Calculated properties

When CV2 in P-3m1 (+3.6% shear strain between [0001] and [1-100]) is calculated with AM05, the D(E) averaged from about 0.2 eV below to about 0.2 eV above E<sub>F</sub> is 0.545 states/eV per atom, the avg. Fermi velocity v<sub>F</sub> is 2.462 10⁵ m/s, the strain-induced change in total energy is 0.266 meV per atom and the shear stress is -0.206 GPa.
As measured, Ti (P63/mmc) has a = 2.95, c = 4.683 Å (α, hcp) and a density of 4.51 g/cm³ (hex). We ran r2SCAN on α-Ti in P63/mmc and found that its unit cell dimension a is 2.936 Å, its c-axis lattice parameter is 4.635 Å, its calculated density is 4.595 g cm⁻³, its mean nearest-neighbour (NN) spacing is 2.871 Å and its mean nearest-neighbour (NN) distance of titanium for a coordination number of 12 is 2.904 Å.
We ran PBEsol on Sn<sub>2</sub>ZrN<sub>4</sub> in #160 and found that its electron band mass is 0.17 m_0.
When Hf<sub>3</sub>S<sub>4</sub>Te<sub>2</sub> in #12 (-2% equibiaxial strain in (100)) is calculated with r2SCAN+D3(BJ), the D(E) averaged from about 0.2 eV below to about 0.2 eV above E<sub>F</sub> is 0.132 states/eV per atom, the strain-induced change in total energy is 4.051 meV per atom and the average in-plane stress (tensile positive) is -1.172 GPa.
When NiTa in #129 (-0.75% equibiaxial strain in (001)) is calculated with HSE06 (remark: without LO-TO splitting), the highest optical phonon frequency at Γ is 235 1/cm.
We ran HSE06 on Ga<sub>2</sub>AlCu<sub>3</sub>S<sub>6</sub> in #12 and found that its calculated density is 3.965 g cm⁻³, its mean nearest-neighbour (NN) spacing is 2.222 Å, its unit cell dimension a is 6.216 Å, its lattice parameter b is 10.77 Å, its c-axis lattice parameter is 7.184 Å and its cell angle beta (conventional cell) is 106.8 deg.
We ran r2SCAN on Pd<sub>2</sub>PtMg in #123 (-1% equibiaxial strain in (001)) and found that its lowest ω<sub>opt</sub>(Γ) (< 0 if imaginary) is 125.3 1/cm.
As measured, Sc0.25Al0.75N (alloy, wurtzite, P63mc) has a static permittivity of 22 (film, along c, 300 K, capacitance-voltage). When ordered Sc<sub>0.25</sub>Al<sub>0.75</sub>N in #160 (+1.5% equibiaxial strain in (0001)) is calculated with PBEsol, the static dielectric constant κ is 10.3.
When titanium monoarsenide in #194 (ε_[11-20] = +1.5%, uniaxial) is calculated with SevenNet-l3i5 (machine-learned potential), the average volume per atom is 17.5 Å³/atom.
We ran PET-OMat-S (machine-learned potential) on GaAl6As7 in I-4m2 and found that its bulk elastic modulus is 66 GPa.
When GaNaGeSe<sub>2</sub>S<sub>2</sub> in #5 is calculated with r2SCAN, the ΔE<sub>f</sub> is -0.78 eV atom⁻¹.
When AsSeCl in P3m1 (+1.5% biaxial strain in the (0001) plane) is calculated with r2SCAN+D4, the strain-induced change in total energy is 3.312 meV per atom and the average in-plane stress (tensile positive) is 1.529 GPa.
When Ba2In2O5 in C2/m is calculated with r2SCAN (remark: without LO-TO splitting), the highest optical phonon frequency at Γ is 586 1/cm.
When POFCl<sub>2</sub> in #14 (under 8 GPa) is calculated with r2SCAN+D3(BJ), the distance from phosphorus to the furthest atom in its first coordination sphere is 1.526 Å and the ΔV/V<sub>0</sub> is -25.74 %.
When PdZn5 in P-62m is calculated with LDA, the D(E) averaged from about 0.2 eV below to about 0.2 eV above E<sub>F</sub> is 0.248 states/eV per atom.
When Zr4CoAg in P4/mmm, no. 123 is calculated with PBEsol+DMFT, the maximum long-time d-shell magnetic moment in the paramagnetic phase is 0.648 μ_B, the max. instantaneous d moment is 1.542 μ_B and the QP mass enhancement is 1.578.
We ran HSE06 on SnScZn<sub>2</sub> in #123 (remark: doubtful: it includes the strain energy of another functional's geometry) and found that its ΔE<sub>f</sub> is -0.40 eV atom⁻¹.
Experiment gives unstrained NbRh3 (Pm-3m) a volume of 14.34 Å³/atom (diffraction). We ran r2SCAN on NbRh3 in Pm-3m (-3% biaxial strain in the (111) plane) and found that its average volume per atom is 13.8 Å³/atom.
When Ca3SeC3 in Cmmm (+0.5% uniaxial strain along [010]) is calculated with PET-MAD-S 1.6+D3(BJ) (machine-learned potential), the lowest ω<sub>opt</sub>(Γ) (< 0 if imaginary) is 51.17 1/cm.
When CuAgLaCa in #216 is calculated with r2SCAN, the bulk elastic modulus is 52 GPa.
When Ni<sub>5</sub>Co in #123 is calculated with r2SCAN (remark: without LO-TO splitting), the highest optical phonon frequency at Γ is 296 1/cm.
When unstrained SrTiO3 (Pm-3m) is measured, the static permittivity is 300 (microwave). When strontium titanium oxide in #148 (+3% (10-10) biaxial strain, out-of-plane dimension fixed) is calculated with r2SCAN, the static dielectric constant κ is 20.1.
When Zn<sub>3</sub>MnN in #123 is calculated with HSE06 (remark: doubtful), the average volume per atom is 14.2 Å³/atom.
We ran Stillinger-Weber (force field) on Hg<sub>4</sub>CdSeS<sub>2</sub>Te<sub>2</sub> in #8 and found that its bulk elastic modulus is 53 GPa.
We ran HSE06 on Fe6IrRh2Au3 in C2/m and found that its average volume per atom is 14.5 Å³/atom.
When Al<sub>4</sub>Co<sub>3</sub>Pt in #123 is calculated with HSE06, the lowest ω<sub>opt</sub>(Γ) (< 0 if imaginary) is 64.43 1/cm.
When Au<sub>3</sub>Ni<sub>2</sub>Ti<sub>3</sub> in #189 is calculated with MACE-MPA-0 (machine-learned potential), the average volume per atom is 15.5 Å³/atom.
We ran LDA on Ga2Se5 in C2/m and found that its ΔE<sub>f</sub> is -0.37 eV atom⁻¹.
We ran PBEsol on Ag<sub>2</sub>KCsO<sub>4</sub> in #5 (-1% equibiaxial strain in (001)) and found that its average volume per atom is 22.0 Å³/atom.
We ran PBEsol on AlGaScN<sub>3</sub> in #44 and found that its average volume per atom is 9.7 Å³/atom.
We ran r2SCAN on potassium cyanide in #62 and found that its average volume per atom is 39.4 Å³/atom.
When cubic tetranickel nitride (-1.6% equibiaxial strain in (001)) is calculated with r2SCAN, the average volume per atom is 9.9 Å³/atom.